Calculated properties

At the HISS+SOC level, the (100) facet of BaSrSi [Pnma, no. 62] (8.4-Å-thick slab) shows an ionization potential of 2.1 eV.

At the DFT-r2SCAN level, the (11$\bar{2}$0) facet of CoNi$_{2}$Cu$_{5}$ [R3m, no. 160] (3.7-Å-thick slab) shows a work function of 4.4 eV.

According to HSEsol, the (100) facet of Pt$_{7}$SnSb$_{2}$ [I4/mmm, no. 139] (7.9-Å-thick slab) (remark: doubtful: it includes the strain energy of another functional's geometry) has a surface energy of 1.5 J/m².

According to HSEsol, a two-dimensional (2D) nanosheet of Mn$_{2}$GeI$_{6}$ [P$\bar{3}$1m, no. 162] (2-layer) (remark: not the ground state) has a net magnetic moment of 1.1 μB per atom.

At the DFT-r2SCAN level, a Ta substitutional on Sn in stannite Cu$_{2}$CdSnSe$_{4}$ [I$\bar{4}$2m, no. 121] (1 out of 4) shows a substitution energy of 0.0 eV.

According to DFT-HSE06, LiNbO3-type ZnSnO$_{3}$ has a lattice constant a of 5.264 Å and a lattice constant c of 14.03 Å. In experiments on it, a = 5.262, c = 14.003 Å (powder).

According to DFT-PBEsol, the (11$\bar{2}$0) facet of RbKCd$_{2}$As$_{2}$ [P$\bar{3}$m1, no. 164] (4.5-Å-thick slab) has an ionization potential of 2.6 eV.

According to PET-OMat-S (machine-learned potential), a neutral missing Ag atom in Pd$_{5}$Ag$_{4}$ [I4/mmm, no. 139] (27-atom supercell, Ag-rich conditions) has a formation energy of 1.3 eV.

According to DFT (LDA), a neutral missing Sn atom in UNi$_{2}$Sn [Fm$\bar{3}$m, no. 225] (32-atom host supercell) has a density of states within about 0.4 eV of the Fermi level of 1.786 states/eV per atom, a spin polarisation near the Fermi level of 17.91 %, a net spin moment of the cell of 4.043 μB and a largest spin moment on one atom of 0.950 μB.

At the DFT-HSE06 level, a (110) slab of Au$_{3}$Sn$_{2}$Sb (slab thickness of about 13 Å, indexed in the ordered cell, Sn atoms nearest the surface replaced with Ge) shows a computed band gap of 0.0 eV.

At the DFT-HSE06 level, the (110) facet of In$_{2}$Ti$_{2}$O$_{7}$ [C2/m, no. 12] (15.6-Å-thick slab) shows a mean distance to the nearest neighbour of 1.872 Å, a distance between the film's outermost nuclei of 14.82 Å and a shortest distance between two atoms of 1.789 Å.

According to r2SCAN+D3(BJ), the (10$\bar{1}$1) facet of Pd$_{2}$AgSn$_{4}$ [R$\bar{3}$m, no. 166] (7.5-Å-thick slab) has a surface energy of 0.9 J/m².

According to DFT-PBEsol, Cs$_{2}$OsO$_{2}$F$_{4}$ [C2/m, no. 12] has a bulk modulus of 22 GPa.

At the DFT-PBEsol level, the (100) facet of FePt$_{2}$Ni [I$\bar{4}$m2, no. 119] (5.6-Å-thick slab) (remark: doubtful) shows a spin polarisation near the Fermi level of -45.15 %.

At the DFT-PBEsol level, a neutral Zn vacancy in Zr3AgZn2 [P4/mmm] (24-atom cell, from the pure elements) shows a formation energy of 1.8 eV.

At the DFT-PBEsol level, InAl$_{2}$GaAs$_{2}$P$_{2}$ [Pmm2, no. 25] shows an energy of mixing from InGa3As2P2 and InAl3As2P2 in the Pmm2 structure of 0.207 meV/atom.

According to DD-RSH-CAM, ZrS$_{3}$ [P2$_{1}$/m, no. 11] has a computed widest gap near the Fermi level of 2.280 eV and a computed gap between filled and empty levels of 2.280 eV. Measurements on it find an optical gap of 2.08 eV (ZrSe3 type, single crystal, indirect exciton gap, E perpendicular to b, optical absorption).

According to DFT-PBEsol, alpha-quartz SiO$_{2}$ [P3$_{2}$21, no. 154] has a formation energy of -2.9 eV per atom. When it is measured, the formation enthalpy is -911 kJ/mol (α quartz, 298.15 K).

According to r2SCAN50, Cr substituting for Ge in Ge [P-3m1] (1 in 36) (remark: doubtful) has a computed widest gap near the Fermi level of 2.107 eV, a computed gap between filled and empty levels of 2.107 eV and a net spin moment of the cell of 2 μB.

According to DFT-r2SCAN, the (100) surface of Zr2RuGe2 [P4/mbm] (16.1 Å film) has a density of states within about 0.2 eV of the Fermi level of 0.529 states/eV per atom.

At the DFT-r2SCAN level, YAgS$_{2}$ [P$\bar{4}$2$_{1}$m, no. 113] shows an elastic constant C33 of 100.5 GPa, an elastic constant C44 of 32.55 GPa, a Poisson's ratio (Hill average) of 0.301, a longitudinal speed of sound in a polycrystal of 4.818 km/s, a transverse speed of sound in a polycrystal of 2.568 km/s and an elastic Debye temperature of 305.4 K.

At the PET-OMat-S (machine-learned potential) level, V$_{2}$SeS [Pmc2$_{1}$, no. 26] shows a transverse speed of sound in a polycrystal of 3.056 km/s and an elastic Debye temperature of 411.4 K.

At the DFT (LDA) level, a neutral O interstitial defect in Mg$_{2}$BrI$_{3}$ [Pm, no. 6] (24-atom host supercell) shows a computed widest gap near the Fermi level of 1.916 eV and a computed gap between filled and empty levels of 1.916 eV.

According to DFT-PBEsol, the (010) facet of Mo$_{2}$Si$_{3}$Ge [Amm2, no. 38] (9.1-Å-thick slab) has a surface energy of 2.3 J/m².